Calculated properties

With r2SCAN meta-GGA, we obtain for Ti8N [No. 164] a mass density of 4.62 g/cm^3, a cohesion energy of 5.17 eV atom⁻¹ and a DOS(EF) of 0.621 per eV per atom.
With r2SCAN meta-GGA, we obtain for SrMgAu5 [I-4m2] a mass density of 12.89 g/cm^3, an energy above the lowest-energy combination of other phases of -3 meV/atom, a cohesion energy of 3.52 eV atom⁻¹ and a DOS(EF) of 0.33 per eV per atom.
With r2SCAN+rVV10, we obtain for the (100) surface of Cd3ZnTe4 [P-43m] a surface energy γ of 0.47 J/m².
Calculations on pyrite-type platinum diphosphide with HSE06 hybrid DFT yield a calculated E_gap of 1.74 eV.
With r2SCAN+rVV10, we obtain for kesterite Cu2ZnGeS4 [I-4] a shear elastic modulus of 37 GPa and a Young modulus of 98 GPa.
With HSE06 with spin-orbit coupling, we obtain for Bi2PbBa2 [No. 71] a calculated E_gap of 0.00 eV.
Calculations on a neutral vacancy on the O sublattice (VO) in Ga2Si2O7 [No. 12] with r2SCAN meta-GGA yield a vacancy-induced Δμ_tot of 0.00 Bohr magnetons.
Calculations on Fe3MnSi4 [No. 146] (double counting: fixed, kelvin: 600) with r2SCAN+DMFT at 600 K with a fixed double counting, paramagnetic yield an Eg (DMFT, paramagnetic) of 0.0 eV.
Calculations on ZnCd2Te2Se [No. 36] with G0W0 with spin-orbit coupling yield a calculated E_gap of 1.80 eV.
With r2SCAN+rVV10, we obtain for a neutral Te vacancy in AgAlSnTe4 [I-4] a vacancy-induced Δμ_tot of 0.00 Bohr magnetons.
With G₀W₀@r2SCAN, we obtain for hexagonal cesium cadmium bromide (start: r²SCAN) a lowest direct QP gap from one-shot GW starting from r2SCAN of 5.19 eV and a G₀W₀/r²SCAN gap difference Eg(direct) − Eg(fundamental) of 0.00 eV. Measurements on CsCdBr3 (P63/mmc) find an optical gap of 4.1 eV (experimental value quoted from earlier work).
With HSE06 hybrid DFT, we obtain for La2MgGeO6 [R-3] a calculated E_gap of 6.12 eV.
With r2SCAN meta-GGA, we obtain for Ta2W7Si18 [P42/mmc] (no spin) a ΔEf of -0.33 eV atom⁻¹.
Calculations on a dilute Mo solute in Zr4C3 [No. 12] with r2SCAN meta-GGA yield a Mo solution enthalpy of 1.03 eV, a Mo solution enthalpy at saturation of 1.12 eV and a ΔV_rel(Mo) of -6.0 Å^3.
With r2SCAN+U, we obtain for VCaSi4O11 [No. 33] a ΔEf of -3.03 eV atom⁻¹.
Calculations on Pd at the Al position (PdAl) in AlCd2AgTe4 [No. 121] with the study of a defect (r2SCAN+rVV10, against HSE06's band edges) yield a defect formation energy at mid-gap under the most favorable growth conditions of 1.81 eV.
Calculations on ZnLa2BaS5(213) surface [No. 140] with r2SCAN meta-GGA yield a surface energy γ of 0.68 J/m².
With HSE06 hybrid DFT, we obtain for orthorhombic perovskite lanthanum indate a calculated direct band gap of 4.31 eV and a calculated band-gap energy (incl. SOC) of 4.31 eV.
With r2SCAN meta-GGA, we obtain for CuCoSb2 [No. 164] a mass density of 8.51 g/cm^3, an energy above the lowest-energy combination of other phases of 92 meV/atom, a cohesion energy of 3.41 eV atom⁻¹ and a DOS(EF) of 0.64 per eV per atom.
Calculations on Ti4SiN2 [No. 194] with r2SCAN meta-GGA yield a mass density of 4.75 g/cm^3, an energy above the lowest-energy combination of other phases of 153 meV/atom, a cohesion energy of 6.04 eV atom⁻¹ and a DOS(EF) of 0.49 per eV per atom.
With r2SCAN meta-GGA, we obtain for CoLaGe [No. 129] a mean atomic volume of 21.1 Å^3/atom. When it is measured, the volume is 20.60 Å³/atom (diffraction).
With r2SCANh, we obtain for Mo8Ga15InO48 [No. 42] a net spin moment of 0.00 Bohr magnetons per atom.
With r2SCAN+rVV10, we obtain for Hg7WAs8P8 [No. 1] a ΔEf of 0.20 eV atom⁻¹.
With HSE06 hybrid DFT, we obtain for Pr2GeP [No. 63] (remark: 4f moments left out) a net spin moment of 0.00 Bohr magnetons per atom.
With r2SCAN meta-GGA, we obtain for Zn3Ag2Y(30-31) surface [No. 191] (remark: perhaps lowered by a distortion) a surface energy γ of 1.17 J/m².
Calculations on kesterite Ag2ZnGeS4 [I-4] with DD-r2SCANH with spin-orbit coupling yield a calculated E_gap of 2.45 eV. When Ag2ZnGeS4 (tetragonal, I-42m) is measured, the band gap is 2.5 eV.
Calculations on Zr2Zn [I4/mmm] with r2SCAN meta-GGA yield a shear elastic modulus of 44 GPa and a Young modulus of 115 GPa.
With r2SCAN meta-GGA, we obtain for Ga7Te10 [No. 155] a mean atomic volume of 32.6 Å^3/atom. When it is measured, the volume is 31.10 Å³/atom (diffraction).
With r2SCAN meta-GGA, we obtain for Mo4Nd2LiRbO16 [No. 15] a mean atomic volume of 14.1 Å^3/atom. In experiments on Mo4Nd2LiRbO16 (C2/c), the volume is 14.05 Å³/atom (diffraction).
Calculations on pyrochlore Ir2Cd2O7 with r2SCAN meta-GGA yield a ΔEf of -1.05 eV atom⁻¹.
With r2SCAN+rVV10, we obtain for GaAuBa(110) surface [No. 198] a work function Φ of 2.43 eV.
Calculations on K2SrC2O6 [No. 166] with r2SCAN+rVV10 yield a bulk elastic modulus of 53 GPa.